Q: What does DFT-PBEsol give for Cs replacing Fr (Cs_Fr) in Fr1 Li1 Mg1 Te2 in I-4m2 (site fraction 1/5)?
A: The computed largest energy gap near the Fermi level is 2.313 eV and the computed electronic gap between occupied and empty levels is 2.313 eV.

Task: estimate the evGW0@r2SCAN result for Sb replacing As (Sb_As) in As1 Cu1 O4 Tl2 in P2_1 (site fraction 1/4).
Answer: computed largest energy gap near the Fermi level 3.318 eV and computed electronic gap between occupied and empty levels 3.318 eV

Q: What does mTASK give for Al replacing In (Al_In) in As1 Ga2 In2 P3 in Amm2 (site fraction 1/8)?
A: The computed largest energy gap near the Fermi level is 1.908 eV and the computed electronic gap between occupied and empty levels is 1.908 eV.

Task: estimate the TASK result for a neutral missing Ca atom (v_Ca) in Ca6 Ge1 O8 in Fm-3m (calculated in a cell of 30 atoms).
Answer: computed largest energy gap near the Fermi level 4.706 eV and computed electronic gap between occupied and empty levels 0.000 eV

Q: What does TASK give for Cd5 Mg2 S1 Te6 in Cm?
A: The computed largest energy gap near the Fermi level is 2.321 eV and the computed electronic gap between occupied and empty levels is 2.321 eV.

Task: estimate the DFT (r2SCAN) result for a neutral P vacancy in CsCaP in P4/nmm (48-atom cell) (remark: doubtful: the moment doesn't fit the electron count, so bands are partly filled on this k-mesh).
Answer: computed largest energy gap near the Fermi level 0.789 eV and computed electronic gap between occupied and empty levels 0.000 eV

Q: What does vdW-DF3-opt2 give for a neutral missing Se atom (v_Se) (site 4 of 4) in Ge8 S3 Se4 Te1 in Pm (calculated in a cell of 32 atoms)?
A: The computed largest energy gap near the Fermi level is 0.407 eV and the computed electronic gap between occupied and empty levels is 0.407 eV.

Q: What does DFT-PBEsol give for Sb replacing Se (Sb_Se) (site 1 of 3) in Cu2 Mg1 Se4 Si1 in Pmn2_1 (site fraction 1/16) (remark: doubtful: the moment doesn't fit the electron count, so bands are partly filled on this k-mesh)?
A: The computed largest energy gap near the Fermi level is 0.525 eV and the computed electronic gap between occupied and empty levels is 0.000 eV.

Task: estimate the vdW-DF result for a neutral missing S atom (v_S) (site 2 of 8) in Hg1 Mg2 S8 Zn5 in P3m1 (calculated in a cell of 64 atoms).
Answer: computed largest energy gap near the Fermi level 1.238 eV and computed electronic gap between occupied and empty levels 1.238 eV

Task: estimate the HLE16 result for RbCl3 in P-1.
Answer: computed largest energy gap near the Fermi level 2.797 eV and computed electronic gap between occupied and empty levels 2.797 eV

Measurements on undoped YTaO4 (C2/c) find a band gap of 5.0 eV (transmittance).
Q: What does r2SCANh give for V substituting for Ta in M-YTaO4 in C2/c (1 in 4)?
A: The computed largest energy gap near the Fermi level is 4.047 eV and the computed electronic gap between occupied and empty levels is 4.047 eV.

When Cd1 Se4 Zn3 (alloy, F-43m) is measured, the band gap is 2.46 eV (film, 15 K, photoluminescence).
Task: estimate the DD-RSH-CAM result for a neutral Zn-on-Cd antisite defect (Zn_Cd) in Cd1 Se4 Zn3 in Pmm2 (calculated in a cell of 32 atoms).
Answer: computed largest energy gap near the Fermi level 2.575 eV and computed electronic gap between occupied and empty levels 2.575 eV

Task: estimate the hybrid DFT (HSE06) result for F replacing O (F_O) in a sheet of germanium monoxide (GeO) (site fraction 1/16).
Answer: computed largest energy gap near the Fermi level 1.942 eV and computed electronic gap between occupied and empty levels 0.000 eV

Experimentally, undoped Cu2HgSnS4 (I-42m) has a band gap of 0.9 eV (powder, diffuse reflectance).
Task: estimate the hybrid DFT (HSE06) result for vanadium replacing Sn in velikite (Cu2HgSnS4) (site fraction 1/4).
Answer: computed largest energy gap near the Fermi level 1.061 eV, computed electronic gap between occupied and empty levels 1.061 eV, cell spin magnetic moment 1 μB and largest on-site spin moment 1.270 μB

Task: estimate the GW (G0W0 from r2SCAN) result for Zn substituting for Mg (4-fold site) in Mg3BN3 in P63/mmc (16.7% Zn).
Answer: computed largest energy gap near the Fermi level 2.701 eV and computed electronic gap between occupied and empty levels 2.701 eV

Task: estimate the DFT (r2SCAN) result for In replacing Ge (In_Ge) (site 1 of 3) in Ge5 Ni2 Pt3 Ti5 in C2 (site fraction 1/10).
Answer: computed largest energy gap near the Fermi level 0.723 eV and computed electronic gap between occupied and empty levels 0.000 eV

In experiments on undoped SiC (4H, P63mc), the band gap is 3.26 eV (below 5 K).
Task: estimate the hybrid DFT (HSE06) result for As replacing C (As_C) (site 2 of 2) in 4H-silicon carbide in P6_3mc (dopant: As, 6.25%).
Answer: computed largest energy gap near the Fermi level 0.782 eV and computed electronic gap between occupied and empty levels 0.000 eV

When undoped Ca2Sb2O7 (Imma) is measured, the band gap is 4.02 eV.
Q: What does hybrid DFT (HSE06) give for Se replacing O (Se_O) (2-fold site) in weberite-type calcium pyroantimonate (site fraction 1/28)?
A: The computed largest energy gap near the Fermi level is 2.803 eV and the computed electronic gap between occupied and empty levels is 2.803 eV.

Task: estimate the M05-2X result for a neutral missing S atom (v_S) (next to 1 Hg, 1 Mg and 2 Zn) in Hg2 Mg2 S5 Zn1 in Cm (calculated in a cell of 30 atoms).
Answer: computed largest energy gap near the Fermi level 5.010 eV and computed electronic gap between occupied and empty levels 5.010 eV

Task: estimate the hybrid DFT (HSE06) result for Br1 Pb16 S19 Se4 Sn8 in Cm.
Answer: computed largest energy gap near the Fermi level 0.274 eV and computed electronic gap between occupied and empty levels 0.000 eV

In experiments on undoped ScNbO4 (monoclinic wolframite-type, P2/c), the band gap is 4.8 eV (powder, UV-vis diffuse reflectance).
Task: estimate the hybrid DFT (HSE06) result for Sn replacing Nb (Sn_Nb) in wolframite-type scandium niobate in P2/c (site fraction 1/8).
Answer: computed largest energy gap near the Fermi level 4.345 eV, computed electronic gap between occupied and empty levels 0.253 eV, cell spin magnetic moment 1 μB and largest on-site spin moment 0.362 μB

Q: What does r2SCAN+D4 give for Rb substituting for Cs in Cs2ZnPo2 in C2/c (1 in 12)?
A: The computed largest energy gap near the Fermi level is 1.839 eV and the computed electronic gap between occupied and empty levels is 1.839 eV.

Experimentally, undoped ZnGeP2 (I-42d) has a band gap of 2.0 eV (single crystal, absorption edge and electroreflectance).
Task: estimate the MS-B86bl result for Cd replacing Ge (Cd_Ge) in chalcopyrite-type zinc germanium phosphide (site fraction 1/8).
Answer: computed largest energy gap near the Fermi level 1.066 eV and computed electronic gap between occupied and empty levels 0.000 eV

Task: estimate the hybrid DFT (HSE06) result for As substituting for S (site 1 of 4) in CdHgSSe in Cm (1 in 8).
Answer: computed largest energy gap near the Fermi level 0.507 eV and computed electronic gap between occupied and empty levels 0.000 eV